## MgTe₄Zn₃ (space group No. 160)
PBE0-1/3 results
computed bandgap energy: 3.4 eV
lab value: MgTe4Zn3 (alloy, F-43m): band gap = 2.4 eV (UV-vis-NIR transmittance)